Computed values

LiYF4 (I41/a)
functional: PBE+D3
P-wave velocity: 5.66 km/s
v$_T$: 2.89 km/s
Debye temperature: 417 K

antifluorite dipotassium telluride, on the r2SCAN+rVV10 structure
functional: HSE06 with spin-orbit coupling
calculated minimum direct energy gap: 2.82 eV

marcasite-type osmium diantimonide
functional: revPBE+D3
cell length a: 5.942 angstrom
cell parameter along the b axis: 6.676 angstrom
c-axis lattice parameter: 3.180 angstrom
expt.: a = 5.912, b = 6.653, c = 3.196 Å (diffraction, on the paper's own axes)

Ga$_4$Pb$_4$GeS$_{12}$ (P$\bar{4}$2$_1$c)
functional: hybrid DFT (HSE06)
calculated minimum direct energy gap: 3.35 eV
expt.: band gap 2.35 eV (optical spectrum)

γ′-Ni3Al (Pm-3m)
functional: rev-vdW-DF2
bulk modulus B$_0$: 190 GPa
expt.: bulk modulus 174 GPa

β-tripotassium hexafluoroaluminate
functional: r2SCAN0
atomic volume: 14.9 A^3/atom

cubic scandium(III) nitride
functional: DFT (r2SCAN)
atomic volume: 11.4 A^3/atom
expt.: volume 11.46 Å³/atom (diffraction)

PbVO$_5$SeF (Pbca)
functional: DFT (r2SCAN)
cohesive energy per atom: 4.64 eV per atom

cubic cadmium difluoride
functional: HSEsol
atomic volume: 12.7 A^3/atom
expt.: volume 13.03 Å³/atom (diffraction)

full-Heusler SnTiRu$_2$
functional: SCAN
cell length a: 6.232 angstrom

α-BeH2 (Ibam)
functional: BEEF-vdW
bulk modulus B$_0$: 22 GPa

potassium hydride (Fm$\bar{3}$m)
functional: DFT (r2SCAN)
cell length a: 5.654 angstrom
expt.: a = 5.7 Å (diffraction)

trirutile cobalt(II) antimonate
functional: revPBE+D3
remark: D3 may have made this false
E$_{form}$: -1.22 eV per atom

YAB (YAl3(BO3)4) (R32)
functional: HSEsol
E$_{form}$: -3.05 eV per atom

B3 beryllium telluride, on the r2SCAN structure
functional: HLE17
calculated bandgap energy: 3.23 eV
expt.: band gap 2.8 eV (indirect)

chalcopyrite zinc germanium diarsenide (I$\bar{4}$2d)
functional: RPBE
atomic volume: 24.2 A^3/atom
expt.: volume 22.40 Å³/atom (diffraction)

monoclinic gallium sesquioxide
functional: SCAN
calculated minimum direct energy gap: 2.90 eV
expt.: smallest direct gap 4.9 eV (β, ARPES)

Heusler MnRu$_2$Si
functional: r2SCAN+rVV10
remark: in its own antiferromagnetic order
net magnetization: 0.00 μ_B/atom

cadmium(II) telluride
functional: r2SCAN+rVV10, corrected for spin-orbit coupling
E$_{form}$: -0.51 eV per atom
expt.: formation enthalpy -0.479 eV/atom (single crystal, 298 K)

bismuth tetrathiophosphate (Ibca)
functional: DFT-PBE
cell length a: 11.353 angstrom
cell parameter along the b axis: 10.800 angstrom
c-axis lattice parameter: 19.914 angstrom
expt.: a = 10.601, b = 11.112, c = 19.661 Å (diffraction, on the paper's own axes)

YAG (yttrium aluminium garnet)
functional: B3LYP
remark: the highest polar mode's
TO(Γ) frequency: 774 cm-1

chalcopyrite copper aluminium ditelluride
functional: LAK
E$_{form}$: -0.41 eV per atom

Mo (Im-3m)
functional: hybrid DFT (HSE06)
bulk modulus B$_0$: 291 GPa
expt.: bulk modulus 272.5 GPa (bcc)

rock-salt ytterbium(III) phosphide
functional: AM05
E$_{form}$: -1.21 eV per atom